Simulation summary

formula; symmetry; theory; remark; volume per atom [Å³/atom]; observed
NbScP; Pnma, #62; PBEsol; -; 16.6; -
Cr5V3C4O4; Cm, #8; r2SCAN; doubtful: the cells may be in different spin or electronic states, so their differences needn't come from the stated change; 9.4; -
bcc Fe; -; LDA; -; 10.4; volume = 11.64 Å³/atom (10 K, diffraction)
Ca4Pb3BaTe8; I4/mmm, #139; r2SCAN; -; 35.1; -
Sr5Ca; P4/mmm; PET-MAD-S 1.6 (machine-learned potential); doubtful: it relaxed to a cell whose proportions differ from the given one's by over 8%; 53.7; -
Cu3Co4; R-3m, #166; MEAM (force field); -; 11.4; -
α-Li2O; -; SevenNet-l3i5 (machine-learned potential); -; 8.4; volume = 8.22 Å³/atom (diffraction)
AlInZr2; P4/mmm, #123; r2SCAN; -; 20.6; -
Hg4Cd4Se2TeS5; Cm, #8; SevenNet-0+D3(BJ) (machine-learned potential); -; 27.5; -
CeH2P2O6; P-3m1; r2SCAN+D4; -; 13.8; volume = 14.28 Å³/atom (293 K, diffraction)
ZnNaCsS2; C2/c, #15; PBEsol; -; 25.8; -
Si2GeSn; P2/m, #10; PBEsol; -; 24.0; -
La4SrTe5; I4/mmm, #139; MACE-MPA-0 (machine-learned potential); -; 34.6; -
ScLa4; I4/mmm, #139; PBEsol; -; 31.7; -
Pb8Bi4I3Br; R-3m; PET-MAD-S 1.6 (machine-learned potential); -; 37.7; -
ZnCu2Sr2O2Se2; I4/mmm, #139; HSE06; -; 17.0; -
CoZr2; I4/mcm, #140; r2SCAN+rVV10; -; 18.2; volume = 18.62 Å³/atom (diffraction)
Ga13C2; R-3m, #166; PET-OMat-S (machine-learned potential); -; 20.5; -
Ca2ZrSnS6; P21/c; PET-OMAD-S (machine-learned potential); -; 21.6; -
Zr4Mo3WSi4; C2/m; PBEsol; -; 16.8; -
ScCoC2; P4/nmm; SevenNet-0 (machine-learned potential); -; 10.2; -
SmN; Fm-3m, #225; MACE-MPA-0 (machine-learned potential); -; 16.3; volume = 16.08 Å³/atom (diffraction)
PtSrBa; P3m1, #156; PBEsol; -; 40.1; -
HfPdNiAl; P63mc; r2SCAN+rVV10; -; 15.4; -
Ta2SrO6; P-31m, #162; r2SCAN; -; 14.5; Ta2SrO6 (Pnma): volume = 13.12 Å³/atom (diffraction)
FeRhCaAsP; C2, #5; PBEsol; -; 15.8; -
Ni6Rh3Co3Zr4; Fmmm, #69; PET-OMat-S (machine-learned potential); -; 13.7; -
GdSbO4; P2/c; HISS; -; 12.8; -
PdNi7Se8; P-3m1, #164; SevenNet-l3i5 (machine-learned potential); -; 15.8; -
SrIr4Ga2Ge4; I-42m; PBEsol; -; 18.0; -
CoRu3Ni4Si4; Pm; PBEsol; -; 11.5; -
Zr2NbSi2; P4/mbm; PBEsol; -; 17.3; -